PET-OMAD-S (machine-learned potential) run on magnesite (MgCO3) [R-3c], at 5 GPa (remark: without LO-TO splitting) finished: highest phonon wavenumber at q = 0 (without LO–TO splitting) = 1458 cm^-1 [measured: MgCO3 (R-3c) at ambient pressure: highest zone-centre phonon = 1446 cm⁻¹ (single crystal, Raman)]
PET-OMAD-S (machine-learned potential) run on RuPt [P4/mmm], +2.25% shear strain between [100] and [001] (remark: without LO-TO splitting) finished: highest phonon wavenumber at q = 0 (without LO–TO splitting) = 210 cm^-1
PBEsol run on Ga4InP5 [#160], -1% strain applied along the [0001] axis (remark: without LO-TO splitting) finished: highest phonon wavenumber at q = 0 (without LO–TO splitting) = 386 cm^-1
r2SCAN run on Ag2GeSeTe3Zn [#8] (remark: without LO-TO splitting) finished: highest phonon wavenumber at q = 0 (without LO–TO splitting) = 236 cm^-1